Simulation summary

(010)-oriented PrLiO$_2$ surface in P2$_1$/c, 6.0 Å thick by PBEsol → work function Φ 1.98 eV
Ba2FeNbO6 in Fm-3m, Cl substituting for O, 1 in 24 by r2SCAN (remark: not the ground state) → cell spin magnetic moment 19 μ_B, max. atomic spin moment m$_s$ 3.964 μ_B
Nb$_2$Ta in Cmmm by PET-MAD-S 1.6 (machine-learned potential) (remark: without LO-TO splitting) → ω$_{max}$(Γ) 183 cm^-1
(11$\bar{2}$0)-oriented CuPtNb surface in P$\bar{6}$m2, 8.6 Å thick by PBEsol → surface energy 2.53 J m⁻²
BaSrPtGe in R3m by PBEsol → single-crystal elastic constant C13 5.93 GPa, single-crystal elastic constant C33 20.95 GPa, single-crystal elastic constant C44 2.52 GPa, Hill-averaged Poisson ratio 0.321
(11$\bar{2}$0)-oriented Sn$_2$CdPb$_2$S$_5$ surface in R$\bar{3}$m, 6.1 Å thick by PBEsol → work function Φ 4.37 eV
(10$\bar{1}$0)-oriented VLaN$_2$ surface in P3$_1$21, 16.0 Å thick by PET-OMat-S (machine-learned potential) → surface energy 1.24 J m⁻²
Sc$_4$Ge$_2$N in I4/mmm, S substitutional on N (S$_{\mathrm{N}}$), substitution level 1/5 by SOGGA11 (remark: doubtful: it includes the strain energy of another functional's geometry) → ΔE$_{sub}$ 1.54 eV
Hf3RhCo2Al3, (10-10) film, about 12 Å thick (on the ordered crystal's own axes) by PBEsol → cell length a 3.376 Å, cell length b 6.918 Å, mean nearest-neighbour distance 2.513 Å, height difference Δz between the highest and lowest atoms 10.45 Å
PbSn$_2$Pd$_9$ in P$\bar{3}$m1 by HSE06 (remark: doubtful: it includes the strain energy of another functional's geometry) → ΔH$_f$ -0.62 eV atom⁻¹
(010)-oriented calcium zirconate surface in Cmcm, 5.2 Å thick by SevenNet-l3i5 (machine-learned potential) → surface energy 1.50 J m⁻²
Ga$_3$In$_3$STe$_5$, neutral Te-on-S antisite defect (Te$_{\mathrm{S}}$) in a sheet, 60-atom host supercell by PBEsol (remark: doubtful) → VBM depth below vacuum 5.10 eV
Ga7PAs4Sb2 in Imm2, Si substituting for As (site 4 of 4), 1 in 8 by r2SCAN → cell length a 4.074 Å, cell length b 4.074 Å, cell parameter along the c axis 40.43 Å, mean distance between the dopant and its 4 nearest neighbours 2.399 Å, lattice volume change on a per-atom basis -0.212 %
wurtzite gallium phosphide, Au substitutional on Ga (Au$_{\mathrm{Ga}}$), substitution level 1/18 by r2SCAN → calculated width of the largest electronic gap close to E$_F$ 1.393 eV, calculated E$_{gap}$ (HOMO-LUMO) 0.000 eV; vs experimental value: GaP (P63mc): band gap = 2.19 eV (nanostructure, film, 10 K, photoluminescence excitation)
Sn$_6$SiO$_8$ in I$\bar{4}$m2, W substitutional on Sn (W$_{\mathrm{Sn}}$), substitution level 1/12 by r2SCAN → ΔE$_{sub}$ 3.75 eV
TiZrHfN$_3$ in P$\bar{6}$m2, Sn substitutional on Hf (Sn$_{\mathrm{Hf}}$) (site 1 of 2), substitution level 1/8 by PBEsol → average DOS within approximately ±0.4 eV of the Fermi level 0.306 states/eV per atom
(11$\bar{2}$0)-oriented CoIr$_2$Ru$_2$ surface in R3m, 6.7 Å thick by MACE-MPA-0 (machine-learned potential) → surface energy 2.73 J m⁻²
(0001)-oriented AuPt$_2$ surface in P$\bar{3}$m1, 13.9 Å thick by PET-OMat-S (machine-learned potential) → surface energy 1.33 J m⁻²
chalcopyrite AgAlS2 in I-42d, V substituting for Al, 1 in 8 by DD-RSH-CAM → calculated width of the largest electronic gap close to E$_F$ 3.722 eV, calculated E$_{gap}$ (HOMO-LUMO) 3.722 eV, cell spin magnetic moment 2 μ_B, max. atomic spin moment m$_s$ 1.836 μ_B; vs experimental value: AgAlS2 (I-42d): band gap = 3.19 eV (the energy of the direct band-edge exciton, at 300 K, by thermoreflectance spectroscopy, on a single crystal)
CdBa$_2$B$_2$O$_6$, thin (100)-oriented layer, thickness ~8 Å, Ca replacing the outermost Ba atoms by HSE12s → EA 2.26 eV
BiCaBS$_4$ in C2/m by rVV10 → effective mass of electrons 0.37 m0
(0001)-oriented GaCu$_3$Au$_3$ surface in P6$_3$/m, 11.2 Å thick by PBEsol → work function Φ 5.10 eV
NaLiZnSe2 in C2/m, (001) surface, 7.9 Å film by PBEsol → calculated direct band gap 1.841 eV
ordered Ta$_{0.5}$Nb$_{1.5}$CoSi$_2$ in C2 by r2SCAN → bulk modulus B 227 GPa
ThS2 in Fm-3m, (110) surface, 11.7 Å film by HSE12s → EA 2.75 eV
Sc3CuO in Cmcm by PBEsol → bulk modulus B 109 GPa
AsSb$_4$P in Cm by rev-vdW-DF2 → average DOS within approximately ±0.4 eV of the Fermi level 0.156 states/eV per atom, mixing enthalpy with respect to Cm AsP$_5$ and Cm AsSb$_5$ 15.53 meV per atom
Cs2Tl3IBr4 in Cm by r2SCAN (remark: doubtful) → hole eff. mass (directional harmonic avg.) 1.160 m0
Pb2CdSnTe4 in P4/mmm by r2SCAN (remark: doubtful) → average DOS within approximately ±0.4 eV of the Fermi level 0.131 states/eV per atom
KNaCu2Te2 in P-3m1, (11-20) surface, 4.4 Å film by SCAN+rVV10 → VBM depth below vacuum 4.28 eV
(100)-oriented InAg$_2$Sr$_2$ surface in C2/c, 5.1 Å thick by PBEsol → calculated band-gap energy 0.00 eV
BiCuSr in P6$_3$/mmc by MACE-MPA-0 (machine-learned potential) → volume per atom 28.0 Å3/atom